SevenNet-0+D3(BJ) (machine-learned potential) predicts that ZrP2O6F2 (P-3m1, trigonal) (remark: without LO-TO splitting) has a highest phonon wavenumber at q = 0 (without LO–TO splitting) of 1086 cm⁻¹. HSE06+D3(BJ) gives C10F4N4S4 (P21/c, monoclinic) (lattice parameters set to C10H4N4S4 values) a calculated band gap of 2.09 eV. mBEEF predicts that C4H6N2S3 (P21/c, monoclinic) (remark: doubtful: it includes the strain energy of another functional's geometry) has an enthalpy of formation of -0.02 eV atom⁻¹. rSCAN predicts that CaHfNb2O8 (I-4m2) has a volume per atom of 13.6 Å^3/atom. r2SCAN predicts that SrHgAs (P-6m2) has a volume per atom of 27.5 Å^3/atom. HSE06 gives Zr3B2 (P4/mbm, tetragonal) an enthalpy of formation of -0.47 eV atom⁻¹. EAM (force field) predicts that Fe4Co6Pd5Pt (P-1, triclinic) (remark: without LO-TO splitting) has a highest phonon wavenumber at q = 0 (without LO–TO splitting) of 285 cm⁻¹. r2SCAN predicts that U2Co3Al (P63/mmc, hexagonal) has a softest optical mode frequency at q = 0 (negative if unstable) of 27.05 cm⁻¹. HSE06 gives Ag2ZnSiSSe3 (Cc, monoclinic) a calculated band gap of 1.41 eV. HSE06 predicts that FeCl2 (R-3m, rhombohedral) has a calculated band gap of 0.00 eV. PBEsol gives HfFe4Ag (F-43m, cubic) a compression modulus of 172 GPa. PBEsol+DMFT gives TiCo4Al3 (I4/mmm, tetragonal) (under an applied pressure of 9 GPa) a largest paramagnetic-state d-shell local moment at long times of 0.225 μ_B, a max. d-shell μ_inst of 1.581 μ_B and a quasi-particle mass in units of the bare band mass of 1.451. PBEsol gives Fe6ZnGe (P4/mmm, tetragonal) a magnetic moment per atom of 1.71 μB/atom. LDA (VWN) gives Mo2Pt3 (P3m1, trigonal) (under an applied pressure of 12 GPa) a DOS near E_F (about ±0.2 eV) of 0.819 states/eV per atom. r2SCAN predicts that CuAlSe2 (P63/mmc, hexagonal) has a calculated lowest direct band-gap energy E_dir of 1.544 eV. When CuAlSe2 (I-42d) is measured, the band gap is 2.67 eV (295 K). PBEsol predicts that HgMg7S6Se2 (P3m1, trigonal) has a volume per atom of 23.8 Å^3/atom. OFR2 predicts that Na2SnBrI3 (I4mm) (remark: doubtful: it includes the strain energy of another functional's geometry) has an enthalpy of formation of -1.03 eV atom⁻¹. PBEsol predicts that MgAu2SiS4 (I-42m, tetragonal) has a volume per atom of 20.8 Å^3/atom. GFN1-xTB (tight binding) predicts that TaSi3C4 (Amm2, orthorhombic) has a volume per atom of 11.9 Å^3/atom. HSE06 predicts that TlVBr6 (F-43m, cubic) has an optical absorption threshold at 10 per micron of 1.796 eV, an optical reflectivity at a wavelength of 589 nm of 38.12 %, an extinction coefficient at 589 nm of 1.979, a real part of the complex refractive index at 193 nm of 1.526 and an extinction coefficient at 193 nm of 1.318. rev-vdW-DF2 gives ScCuP2Se6 (P-31c, trigonal) a directionally averaged hole effective mass (harmonic mean) of 1.030 m_e. vdW-DF2 predicts that WMoSSe3 (C2/m) has a calculated lowest direct band-gap energy E_dir of 1.328 eV. PBEsol gives BaSiCl6 (Fm-3m, cubic) an electron effective mass m* of 0.56 m_e. rev-vdW-DF2 predicts that Zn4SbP3Cl4 (Cm, monoclinic) has an electron effective mass m* of 0.29 m_e. LDA gives ordered GeS0.5Se0.5 (P4/mmm, tetragonal) an enthalpy of formation of -0.26 eV atom⁻¹. rev-vdW-DF2 gives SnV2S5Te (P3m1, trigonal) a DOS near E_F (about ±0.2 eV) of 0.488 states/eV per atom, a spin polarization near E_F of -53.35 % and a maximum atom-resolved spin moment of 0.704 μ_B. GW (G0W0 from HSE06) predicts that Al3B3N3SbP2 (P31m, trigonal) (-0.75% isotropic strain within the (0001) plane) has an optical absorption threshold at 10 per micron of 3.682 eV, an optical reflectivity at a wavelength of 589 nm of 22.99 %, a real part of the complex refractive index at 589 nm of 2.841, an extinction coefficient at 589 nm of 0.062, a real part of the complex refractive index at 193 nm of 2.620 and an extinction coefficient at 193 nm of 1.851. HSE06 gives double perovskite LiBa2O6I a volume per atom of 13.7 Å^3/atom. MACE-MPA-0 (machine-learned potential) gives Cd2Mg2SeTe3 (P3m1, trigonal) a single-crystal elastic constant C44 of 10.12 GPa, a ν_VRH of 0.345, an aggregate compressional wave velocity V_P of 3.386 km/s, a polycrystalline shear wave velocity of 1.648 km/s and an elastic Debye temperature θ_D of 170.1 K. PBEsol predicts that ordered W0.375Mo0.625 (Imm2, orthorhombic) (lattice parameters set to Nb3Mo5 values) has a DOS near E_F (about ±0.2 eV) of 0.560 states/eV per atom. HSE06 predicts that Y4SiGeTe2 (Imma, orthorhombic) (62% unlike-species pairs, Imma ordering) has a calculated band gap of 0.00 eV. HSE06+D3(BJ) gives C18H12Cl4 (P-1, triclinic) (remark: doubtful: the cell isn't fully relaxed) a calculated lowest direct band-gap energy E_dir of 2.128 eV and a directionally averaged hole effective mass (harmonic mean) of 0.882 m_e.